PET-OMAD-S (machine-learned potential) predicts that BC2P in Pmm2 has a cell volume per atom of 8.2 Å³/atom.
PET-OMat-S (machine-learned potential) gives galena (PbS) in Fm-3m a cell volume per atom of 27.0 Å³/atom. Experimentally, it has a volume of 25.91 Å³/atom (150 K, diffraction).
PBE+D3(BJ) predicts that SnPt₄Se₁₀ in C2/m has a cell volume per atom of 20.8 Å³/atom.
GGA-PBE gives Sc3Ga2N5 in C2/m a cell volume per atom of 10.9 Å³/atom.